First-principles data

Task: estimate the HSE06@PBE result for MgSnO3 (I4/mcm).
Answer: computed lowest direct band-gap energy E_dir 3.192 eV

Task: estimate the GGA-PBE result for barium strontium hafnium oxide (BaSrHf2O6) (#123).
Answer: computed lowest direct band-gap energy E_dir 3.934 eV

Q: What does r²SCAN give for mercury zinc gallium sulfide (HgZnGa4S8) (#5) (at a pressure of 3 GPa)?
A: The computed lowest direct band-gap energy E_dir is 2.236 eV.

Q: What does PBEsol+D3 give for Mg5ZnO6 (Cmmm)?
A: The computed lowest direct band-gap energy E_dir is 3.892 eV.

Q: What does r2SCAN+rVV10 give for Cd4 S1 Se1 Te2 (#6)?
A: The computed lowest direct band-gap energy E_dir is 0.558 eV.

Task: estimate the HSE06@PBE result for Au1 S1 Sb1 Se1 (#160) (at a pressure of 3 GPa).
Answer: computed lowest direct band-gap energy E_dir 1.951 eV

Q: What does GGA-PBEsol give for ordered Na0.5Li0.5Se (#156)?
A: The computed lowest direct band-gap energy E_dir is 0.321 eV.

Task: estimate the HSE03 result for barium scandium zirconium oxide (BaSc2ZrO6) (#123).
Answer: computed lowest direct band-gap energy E_dir 2.377 eV

Q: What does GGA-PBEsol give for Sr2HfZrO6 (Fm-3m) (at 3 GPa)?
A: The computed lowest direct band-gap energy E_dir is 3.432 eV.

Q: What does HSE06 give for tetragonal perovskite PbTiO3 (+1.2% equibiaxial strain in (100))?
A: The computed lowest direct band-gap energy E_dir is 3.620 eV.

Q: What does LDA give for LaIn2N3 (P-3m1)?
A: The computed lowest direct band-gap energy E_dir is 0.721 eV.

Task: estimate the HSE06 result for an ultrathin sheet of C2 Sb1 V1.
Answer: computed lowest direct band-gap energy E_dir 1.911 eV

Q: What does PBE0@PBE give for an ultrathin sheet of Mo1 S1 Se1 (biaxial in-plane strain ε = +1%)?
A: The computed lowest direct band-gap energy E_dir is 2.733 eV.

Task: estimate the WC result for lead strontium titanium oxide (PbSrTi2O6) (#123) (at a pressure of 20 GPa).
Answer: computed lowest direct band-gap energy E_dir 1.462 eV

Task: estimate the PBE0@PBE result for Mg2CdZn3O6 (Pmmm) (-1.6% biaxial strain in the (001) plane).
Answer: computed lowest direct band-gap energy E_dir 3.856 eV

Q: What does PBE+D3(BJ) give for aluminum scandium chloride (AlScCl6) (#146)?
A: The computed lowest direct band-gap energy E_dir is 3.825 eV.

Task: estimate the GW (G0W0@PBE) result for HfSn3O8 (Cmmm).
Answer: computed lowest direct band-gap energy E_dir 2.978 eV

Q: What does PBE0 give for indium yttrium aluminum nitride (InYAl2N4) (#25)?
A: The computed lowest direct band-gap energy E_dir is 2.223 eV.

Task: estimate the GGA-PBE result for Ga3P2As (P-4m2) (+2.25% uniaxial strain along [100], other dimensions held).
Answer: computed lowest direct band-gap energy E_dir 1.139 eV

Experiment gives Cd1 O3 Si1 (P21/c) a band gap of 5.1 eV (powder, 10 K, synchrotron UV-VUV luminescence excitation edge).
Task: estimate the HSE06@PBE result for Cd1 O3 Si1 (#12).
Answer: computed lowest direct band-gap energy E_dir 3.883 eV

Q: What does HSE06 give for cubic double perovskite ScPb2SbO6?
A: The computed lowest direct band-gap energy E_dir is 4.054 eV.

When SrHfO3 (Pnma) is measured, the band gap is 6.1 eV (film, spectroscopic ellipsometry).
Q: What does GW (G0W0@PBE) give for cubic perovskite SrHfO3?
A: The computed lowest direct band-gap energy E_dir is 5.850 eV.

Q: What does HSE06 give for N8 Si5 Ti1 (#216)?
A: The computed lowest direct band-gap energy E_dir is 4.634 eV.

Experimentally, MgCl2 (R-3m) has a band gap of 7.5 eV (estimated from Cl K X-ray emission and absorption spectra).
Task: estimate the HSE06 result for magnesium chloride (MgCl2) (#115).
Answer: computed lowest direct band-gap energy E_dir 6.303 eV

Task: estimate the PBE0@PBE result for barium calcium tin oxide (BaCaSn2O6) (#123).
Answer: computed lowest direct band-gap energy E_dir 4.871 eV

Task: estimate the HSE06@PBE result for an ultrathin sheet of ordered HfS1.5Se0.5.
Answer: computed lowest direct band-gap energy E_dir 1.883 eV

Experimentally, unstrained Cu2PbO2 (C2/c) has a band gap of 1.7 eV (powder, optical measurement).
Task: estimate the GGA-PBE result for copper lead oxide (Cu2PbO2) (#15) (sheared by +2.25% between the [100] and [010] axes).
Answer: computed lowest direct band-gap energy E_dir 0.834 eV

Task: estimate the GW (G0W0@PBE) result for OsRuAs4 (P2/m) (+1.5% uniaxial strain along [001]).
Answer: computed lowest direct band-gap energy E_dir 1.163 eV

Q: What does HSE06@PBE give for Mo1 Se6 Te2 W3 (#25)?
A: The computed lowest direct band-gap energy E_dir is 1.376 eV.

Task: estimate the HSE06 result for Ag2 C1 O3 (#12).
Answer: computed lowest direct band-gap energy E_dir 1.945 eV

Q: What does revPBE give for an ultrathin sheet of molybdenum oxide (MoO3) (biaxial in-plane strain ε = -1.6%)?
A: The computed lowest direct band-gap energy E_dir is 2.525 eV.

Q: What does SCAN give for SnSi2GeSe8 (P2)?
A: The computed lowest direct band-gap energy E_dir is 1.573 eV.